Computed values

GaAl3O6 (R3) by AM05 → calculated band gap 4.43 eV; vs measured: GaAl3O6 (alloy, R-3c): band gap 7.88 eV (film, XPS energy-loss onset)